Computed values

According to HSE06@PBE, the (11-20) surface of SrCaF4 (space group R-3m) (4.0 Å film) has a calculated band gap of 7.9 eV.
At the DFT (PBEsol) level, güggenite (MgCu2O3) shows a formation energy of -1.3 eV per atom.
In experiments on bulk InSb (F-43m), the band gap is 0.16 eV. At the DFT (PBE) level, the (110) surface of zinc-blende InSb (space group F-43m) (11.7 Å film) shows a calculated band gap of 0.5 eV.
At the DFT (PBEsol) level, PdCo2Si6 (space group P-3m1) shows a volume of 13 Å³ per atom.
According to DFT (PBEsol), a neutral Sb monovacancy (V_Sb) (3-fold site) in a sheet of Sb2STe2 (35-atom supercell, referenced to the pure elements) has a formation energy of 1.4 eV.
In the lab, CdO (Fm-3m) shows a volume of 12.94 Å³/atom (diffraction). At the DFT-LDA level, rock-salt CdO shows a volume of 13 Å³ per atom.
According to HSE06@PBE, the (11-20) face of rhombohedral PbCdSSe (space group #160) (8.1 Å thin film) has an ionization energy of 5.3 eV.
According to DFT (PBEsol), rhombohedral Pb3CdS4 (space group #166) has a volume of 24 Å³ per atom.